{"formula": "Hf3ZrC2", "sg": "Pm", "case": "-1% uniaxial strain along [010]", "xc": "SevenNet-l3i5 (machine-learned potential)", "volume [Å³ per atom]": 17.1}
{"formula": "Ba2TaPbO6", "sg": "P4/mmm, tetragonal", "xc": "PBEsol", "volume [Å³ per atom]": 15.2}
{"formula": "V3As2", "sg": "P4/m, tetragonal", "measured": "volume = 14.78 Å³/atom (diffraction)", "xc": "BEEF-vdW", "volume [Å³ per atom]": 14.7}
{"formula": "Sc5InN6", "sg": "P4/mmm, tetragonal", "case": "-1% equibiaxial strain in (001)", "xc": "PET-MAD-S 1.6 (machine-learned potential)", "volume [Å³ per atom]": 11.3}
{"formula": "NaPbLaBr6", "sg": "P3, trigonal", "xc": "mBEEF", "volume [Å³ per atom]": 30.3}
{"formula": "ZrTeSe4", "sg": "C2/m, monoclinic", "case": "-3% equibiaxial strain in (100)", "xc": "r2SCAN+D3(BJ)", "volume [Å³ per atom]": 25.7}
{"formula": "ordered Mo0.5W2.5Ta", "sg": "Pm, monoclinic", "xc": "PBEsol", "volume [Å³ per atom]": 16.0}
{"formula": "ordered Cs0.5Rb0.25K0.25CdP", "sg": "C2/m, monoclinic", "case": "+2% equibiaxial strain in (010)", "xc": "r²SCAN", "volume [Å³ per atom]": 31.9}
{"formula": "In5P2Bi2Sb", "sg": "C2, monoclinic", "case": "-0.75% equibiaxial strain in (001)", "xc": "PET-OMAD-S (machine-learned potential)", "volume [Å³ per atom]": 31.3}
{"formula": "MnFePtNi", "sg": "P4mm, tetragonal", "case": "at a pressure of 12 GPa", "xc": "PET-OMat-S (machine-learned potential)", "remark": "not the ground state; doubtful: the cell's symmetry or starting geometry may have kept it from a lower structure", "volume [Å³ per atom]": 11.7}
{"formula": "CsNa2TaTeSe3", "sg": "Cm, monoclinic", "xc": "r²SCAN", "volume [Å³ per atom]": 34.4}
{"formula": "Hf2Zr2N3", "sg": "R3m, rhombohedral", "case": "+0.8% strain applied along the [0001] axis", "xc": "PET-MAD-S 1.6 (machine-learned potential)", "volume [Å³ per atom]": 13.6}
{"formula": "TaAlCo3Ni", "sg": "R3m", "xc": "PBEsol", "volume [Å³ per atom]": 11.9}
{"formula": "AuIn2", "sg": "Fm-3m, cubic", "case": "-0.75% strain applied along the [111] axis", "measured": "unstrained AuIn2 (Fm-3m): volume = 22.91 Å³/atom (diffraction)", "xc": "PET-MAD-S 1.6 (machine-learned potential)", "volume [Å³ per atom]": 23.6}
{"formula": "r-TiAl2", "case": "+2% equibiaxial strain in (001)", "measured": "unstrained TiAl2 (Cmmm): volume = 16.09 Å³/atom (diffraction)", "xc": "PET-OMAD-S (machine-learned potential)", "volume [Å³ per atom]": 16.0}
{"formula": "Co5PtNi2", "sg": "I4/mmm, tetragonal", "xc": "HSEsol", "remark": "doubtful: the run may have ended in a false, metastable or unconverged electronic or spin state", "volume [Å³ per atom]": 11.4}
{"formula": "HfIr3", "sg": "Pm-3m, cubic", "case": "at a pressure of 2 GPa", "measured": "HfIr3 (Pm-3m) at ambient pressure: volume = 15.23 Å³/atom (diffraction)", "xc": "LDA", "volume [Å³ per atom]": 14.7}
{"formula": "B3Al4As6P", "sg": "Imm2, orthorhombic", "xc": "r²SCAN", "volume [Å³ per atom]": 18.4}
{"formula": "Ta7Pt6", "sg": "R-3m", "xc": "r²SCAN", "volume [Å³ per atom]": 16.7}
{"formula": "CoSnAl2", "sg": "Cmcm, orthorhombic", "xc": "MACE-MPA-0 (machine-learned potential)", "volume [Å³ per atom]": 16.1}
{"formula": "MgLaYAl", "sg": "P4/nmm, tetragonal", "xc": "PBEsol", "volume [Å³ per atom]": 26.3}
{"formula": "Sr2TiO3F2", "sg": "P4/nmm", "xc": "SevenNet-l3i5 (machine-learned potential)", "volume [Å³ per atom]": 14.5}
{"formula": "NbWCo10", "sg": "P312, trigonal", "case": "at a pressure of 1.5 GPa", "xc": "PBEsol", "volume [Å³ per atom]": 11.1}
{"formula": "MgTiO3", "sg": "R-3c", "measured": "MgTiO3 (R-3): volume = 10.25 Å³/atom (diffraction)", "xc": "SevenNet-l3i5 (machine-learned potential)", "volume [Å³ per atom]": 10.5}